Computed values

| formula | space group | system | method | calculated bandgap [eV] | measured |
|---|---|---|---|---|---|
| TiSi | Pm-3m, #221 | - | DFT-LDA | 0.00 | TiSi (Pnma): band gap 0 eV (metallic, no gap) |
| BaFBr | P4/nmm, #129 | in the unit cell of BaFCl | DFT (PBEsol) | 4.51 | unstrained BaFBr (P4/nmm): optical gap 7.6 eV (excitation spectrum threshold) |